DFT results

| crystal | symmetry | system | method | remark | volume [Å³ per atom] | experiment |
|---|---|---|---|---|---|---|
| In6MoO12 | R-3 | - | GGA-PBEsol | - | 12.3 | - |
| CrMoN2 | P-3m1 | (0001) plane strained biaxially by +2% | MACE-MPA-0 (machine-learned potential) | - | 9.5 | - |
| Au3Pt4 | R3m | under uniaxial strain of +1% in the [0001] direction | DFT-LDA | - | 15.6 | - |
| rock-salt GeSe | Fm-3m | - | SCAN | - | 22.0 | GeSe (Pnma): volume 22.91 Å³/atom (diffraction) |
| Cr3Si-type NiV3 | - | - | PET-OMat-S (machine-learned potential) | - | 12.7 | - |
| Zn2GaAl3O8 | Cm | - | GGA-PBE | - | 10.3 | - |
| copper(I) sulfide (Cu2S) | Pn-3m | - | PBE+U | - | 20.4 | Cu2S (P43212): volume 15.02 Å³/atom (diffraction) |
| CuFPSn | P4/mmm | - | GGA-PBE | - | 17.9 | - |
| TiZr2TaSi4 | Pmm2 | - | GGA-PBE | - | 16.7 | - |
| AlGa2N3 | P3m1 | (0001) plane strained biaxially by +1.5% | SevenNet-l3i5+D3(BJ) (machine-learned potential) | - | 11.4 | - |
| CsCl-type AgMg | - | - | GGA-PBE | - | 18.4 | volume 18.00 Å³/atom (diffraction) |
| tetragonal WSi2 | I4/mmm | -1% uniaxial strain along [100] | rev-vdW-DF2 | - | 13.6 | unstrained WSi2 (I4/mmm): volume 13.48 Å³/atom (diffraction) |
| K2CaC2O6 | R-3m | -1.5% biaxial strain in the (0001) plane | PET-OMAD-S (machine-learned potential) | - | 13.4 | unstrained K2CaC2O6 (R-3m): volume 13.76 Å³/atom (diffraction) |
| A15 GeV3 | Pm-3n | - | MS2 | - | 13.2 | volume 13.65 Å³/atom (diffraction) |
| sphalerite-type cadmium selenide | - | - | RPBE | - | 31.7 | CdSe (P63mc): volume 28.05 Å³/atom (diffraction) |
| NbPtS2Se2 | P3m1 | - | DFT-LDA | - | 19.0 | - |
| ordered W0.75Mo0.25Si2 | C2/m | at a pressure of 4 GPa | SevenNet-0 (machine-learned potential) | - | 13.4 | - |
| FeNi5O6 | C2/m | (001) plane strained biaxially by +1% | GGA-PBE | not the ground state | 9.6 | - |
| P-AlCTi3 | - | at a pressure of 4 GPa | GGA-PBE | - | 14.3 | - |
| ordered W0.875Mo0.125 | P-4m2 | under uniaxial strain of -1% in the [110] direction | PET-MAD-S 1.6 (machine-learned potential) | - | 16.1 | - |
| GeSi2 | I-4m2 | -2% uniaxial strain along [001] | PET-OMAD-S (machine-learned potential) | - | 20.6 | - |
| N4WZn3 | Pmn2_1 | (100) plane strained biaxially by -1.2% | GGA-PBEsol | - | 12.0 | - |
| dibarium silicide (Ba2Si) | Pnma | - | GGA-PBEsol | - | 36.9 | - |
| zinc blende tin carbide | - | - | RPBE | - | 17.1 | - |